Calculated properties

Ac2O3 (No. 62) by r2SCAN -> V/N 18 Å³ per atom; vs experiment: Ac2O3 (P-3m1): volume = 18.16 Å³/atom (diffraction)